| formula | space group | system | functional | remark | result | lab value |
|---|---|---|---|---|---|---|
| CoRuMo | Amm2, no. 38 | - | DFT-PBEsol | - | volume 12.8 Å³ per atom | - |
| SnCo₄U | F-43m, no. 216 | +0.5% uniaxial strain parallel to [111] | DFT-HSE06 | - | volume 13.4 Å³ per atom | - |
| Mo₅WTiTa | I4mm, no. 107 | - | PET-OMat-S (machine-learned potential) | - | formation energy -0.12 eV per atom | - |
| Al₂Co₄WTa | P4/mmm, no. 123 | - | OFR2 | - | calculated band gap 0.00 eV | - |
| HgCd₂SeTe₂ | Imm2, no. 44 | - | vdW-DF-cx | - | formation energy -0.28 eV per atom | - |
| HfBa₂OS₃ | Immm, no. 71 | - | DFT-HSE06 | - | calculated band gap 2.61 eV | - |
| Sn₂PdCa | Cmcm, no. 63 | at 2 GPa | DFT-r2SCAN | - | lattice constant a 4.424 Å; lattice constant b 11.06 Å; lattice constant c 7.401 Å; density 7.044 g/cm³; mean distance to the nearest neighbour 2.834 Å; shortest distance from Ca to its first shell of neighbours 3.026 Å | Sn2PdCa (Cmcm): a = 4.427, b = 11.138, c = 7.456 Å (X-ray diffraction, on the paper's own axes) |
| Rh₂UGe₂ | P4/nmm, no. 129 | - | DFT-PBEsol | not the ground state | magnetic moment 0.39 μB per atom | - |
| Ge₃Sc₂Se₃Te₃ | R3m, no. 160 | - | r2SCAN+rVV10 | - | lattice constant a 3.951 Å; lattice constant c 64.38 Å; density 5.308 g/cm³; mean distance to the nearest neighbour 2.717 Å; shortest distance from Sc to its first shell of neighbours 2.648 Å; longest distance from Sc to its first shell of neighbours 2.985 Å | - |
| SrY2S3 | Immm | - | PET-OMat-S (machine-learned potential) | - | formation energy -2.01 eV per atom | - |
| BiInO₃ (bismuth indate) | P2/m, no. 10 | - | DFT-HSE06 | doubtful: it includes the strain energy of another functional's geometry | formation energy -1.08 eV per atom | - |
| Pd7Cd | Fm-3m | - | DFT-r2SCAN | - | volume 15.4 Å³ per atom | - |
| L12 Ni₃Pt | Pm-3m, no. 221 | ferromagnetic | DFT-PBEsol | - | density of states within about 0.4 eV of the Fermi level 1.472 states/eV per atom; spin polarisation near the Fermi level -54.52 %; largest spin moment on one atom 0.747 μB | - |
| SnBa₂O₂S₂ | P2₁/m, no. 11 | - | DFT-PBEsol | - | volume 22.7 Å³ per atom | - |
| BiCrO₃ | Pm-3m, no. 221 | - | DFT-r2SCAN | doubtful: the gap is so narrow that the bands may be crossed or inverted | calculated band gap 0.14 eV | BiCrO3 (C2/c): band gap 2.7 eV (approximate value) |
| TaMo6Cr | C2/m | C2/m order | DFT-HSE06 | - | calculated band gap 0.00 eV | - |
| Ir₇Zr | Fm-3m, no. 225 | -2% uniaxial strain parallel to [110] | rMS-RPBEl | - | density of states within about 0.2 eV of the Fermi level 0.716 states/eV per atom | - |
| As₄GeS₈ | F-43m, no. 216 | at 1.5 GPa | DFT (LDA) | - | volume 21.2 Å³ per atom | - |
| BiBaPO₆ | P312, no. 149 | - | DFT-HSE06 | - | volume 14.5 Å³ per atom | - |
| Zn₂NiSc₃ | P-3m1, no. 164 | at 9 GPa | DFT-PBEsol | - | density of states within about 0.2 eV of the Fermi level 0.658 states/eV per atom | - |
| Ga₄As₃Sb | P-43m, no. 215 | - | DFT-HSE06 | - | volume 24.3 Å³ per atom | - |
| ZnBa₂O₃ | Immm, no. 71 | - | MGGAC | - | calculated band gap 1.25 eV | - |
| Mg2Pb5Se2Te5 | R3m | - | DFT-PBEsol | - | volume 38.5 Å³ per atom | - |
| CoV₅Si₂ | P-4m2, no. 115 | - | DFT-r2SCAN | - | lattice constant a 4.608 Å; lattice constant c 4.634 Å; density 6.241 g/cm³; mean distance to the nearest neighbour 2.375 Å; shortest distance from Si to its first shell of neighbours 2.576 Å; longest distance from Si to its first shell of neighbours 2.596 Å | - |
| CdMg₃GeO₆ | R3m, no. 160 | - | MS-B86bl | - | density of states within about 0.4 eV of the Fermi level 0.273 states/eV per atom | - |
| PtSrF₆ | Fm-3m, no. 225 | +1.5% (001) biaxial strain | DSH | - | calculated band gap 9.26 eV | - |
| SnInMgSb | P4mm, no. 99 | +0.75% uniaxial strain parallel to [001] | DFT-PBEsol | - | volume 24.8 Å³ per atom | - |
| Co₄STe₃ | P4mm, no. 99 | - | TM | - | density of states within about 0.2 eV of the Fermi level 1.038 states/eV per atom | - |
| AlGa₄AgSe₈ | P-42m, no. 111 | - | DFT-r2SCAN | - | density 4.957 g/cm³; mean distance to the nearest neighbour 2.413 Å; lattice constant a 5.480 Å; lattice constant c 11.66 Å; mean distance from the Ga site to its 4 nearest neighbours 2.436 Å | - |
| Hg₄Mg₂SSe₅ | P3m1, no. 156 | -3% (0001) biaxial strain | DFT-PBEsol | - | volume 26.5 Å³ per atom | - |
| Al₄IrRh₃ | P4/mmm, no. 123 | at 5 GPa | LAK | - | density of states within about 0.2 eV of the Fermi level 0.240 states/eV per atom | - |
| LiN₃ (lithium azide) | R-3m, no. 166 | - | DFT-PBEsol | - | volume 10.9 Å³ per atom | - |